At the r2SCAN+SOC level, Hf3S5Te (space group #156) (remark: doubtful) shows a near-Fermi-level density of states (DOS, window half-width ≈ 0.4 eV) of 0.183 states/eV per atom.
According to DFT (PBEsol), In-site Ir (Ir_In) (site 2 of 2) in 3R-InSe (1 in every 14 substituted) (remark: doubtful: it includes the strain energy of another functional's geometry) has a substitution energy E_sub of 3.17 eV.
At the r2SCAN+D3(BJ)-ATM level, InLa2Pt3Zn4 (space group #115) shows a near-Fermi-level density of states (DOS, window half-width ≈ 0.4 eV) of 0.528 states/eV per atom.
At the PET-OMat-S (machine-learned potential) level, S-site P (P_S) (site 3 of 3) in CdS (space group #160) (1 in every 12 substituted) shows a substitution energy E_sub of 2.01 eV.
At the r2SCAN meta-GGA level, CaMg4NbO6 (space group C2/m) shows a near-Fermi-level density of states (DOS, window half-width ≈ 0.4 eV) of 0.391 states/eV per atom and a formation energy referenced to the C2/m phases of Mg5NbO6 and Ca5NbO6 of 3.310 meV per atom.
At the r2SCAN meta-GGA level, the Ni5Sc4Sr(110) surface (space group #123) (6.8 Å slab) shows a surface energy of 1.20 J m-2.
At the r2SCAN+D4+SOC level, Ga-site Li (Li_Ga) in SC16 AsGa (1 in every 32 substituted) (remark: doubtful: it includes the strain energy of another functional's geometry) shows a substitution energy E_sub of 0.44 eV.
At the HSE06 hybrid DFT level, Hf2MoO6 (space group #2) (remark: doubtful) shows a calculated maximum bandgap in the neighbourhood of the Fermi energy of 1.941 eV.
At the HSE06 hybrid DFT level, Ta-site Sc (Sc_Ta) (site 1 of 2) in C4SiTa2Ti (space group #156) (1 in every 8 substituted) shows a near-Fermi-level density of states (DOS, window half-width ≈ 0.4 eV) of 0.172 states/eV per atom.
At the r2SCAN+rVV10 level, Li4H16AsP3C4O12 (space group #1) shows a calculated E_gap of 5.85 eV.
At the r2SCAN+D3(BJ) level, a 2D sheet of Pt3S4SeTe (space group #146) (1 layer thick) shows a calculated minimum direct band gap of 1.739 eV.
At the PET-OMAD-S (machine-learned potential) level, the CuIn2Sb2(001) surface (space group #14) (5.6 Å slab) shows a surface energy of 0.44 J m-2.
At the PET-OMat-S+D3(BJ) (machine-learned potential) level, a neutral missing S atom (V_S) (site 1 of 4) in GeS4Se6Sn4 (space group #156) (pure-element reservoirs, 45-atom supercell) (remark: doubtful: the cell, or its vacuum, may be too small for this result) shows an energy of formation of 0.00 eV.
At the PET-OMat-S (machine-learned potential) level, Ta substituting for W (next to 4 Ti and 10 W) in Ti2W7 (space group P-3m1) (1 in 28) shows a substitution energy E_sub of 0.15 eV.
At the DFT-LDA level, a neutral missing Nb atom (V_Nb) in CNb2P (space group #194) (simulation box of 32 atoms) shows a near-Fermi-level density of states (DOS, window half-width ≈ 0.4 eV) of 0.286 states/eV per atom.
According to HSE03, a neutral Ni vacancy in TaRhNi4 (space group F-43m) (24-atom cell) has a near-Fermi-level density of states (DOS, window half-width ≈ 0.4 eV) of 0.706 states/eV per atom.
At the r2SCAN meta-GGA level, Sc-site In (In_Sc) (next to 3 As and 2 S) in As4S3Sc8 (space group #12) (x_In = 12.5%) shows a lattice parameter a of 10.65 angstrom, a cell parameter along the b axis of 10.61 angstrom, a lattice parameter c of 7.566 angstrom, a ⟨dNN⟩ (dopant site, 5-fold coordination) of 2.990 angstrom and a volume change per atom of 2.512 %.
At the r2SCAN+D3(BJ) level, a neutral missing Ru atom (V_Ru) in BrCl2Ru (space group #9) (simulation box of 32 atoms) shows a near-Fermi-level density of states (DOS, window half-width ≈ 0.4 eV) of 0.720 states/eV per atom.
At the r2SCAN meta-GGA level, hexagonal Ga2S3 (space group #169) shows a lattice parameter a of 6.477 angstrom and a lattice parameter c of 18.14 angstrom. Experimentally, it has a = 6.385, c = 18.04 Å (diffraction structure determination).
According to DFT (PBEsol), a neutral Hf-on-Pd antisite (Hf_Pd) (site 2 of 5) in AgHfPd14 (space group #123) (pure-element reservoirs, 32-atom supercell) has an energy of formation of -3.31 eV.
At the r2SCAN+D3(BJ) level, Ga4Se3S (space group C2/m) shows a lattice parameter a of 32.61 angstrom, a cell parameter along the b axis of 3.711 angstrom and a lattice parameter c of 6.423 angstrom.
At the GAM level, Au3GaSn (space group #11) (remark: doubtful: it includes the strain energy of another functional's geometry) shows an E_form of -0.01 eV/atom.
According to PET-OMat-S (machine-learned potential), Sc substituting for Ti (11-fold site) in TiMnGe (space group Ima2) (1 in 12) has a substitution energy E_sub of 0.19 eV.
According to rev-vdW-DF2, W substituting for Ta (16-fold site) in Ta3Nb3Co7 (space group R3m) (1 in 12) has a near-Fermi-level density of states (DOS, window half-width ≈ 0.4 eV) of 1.210 states/eV per atom.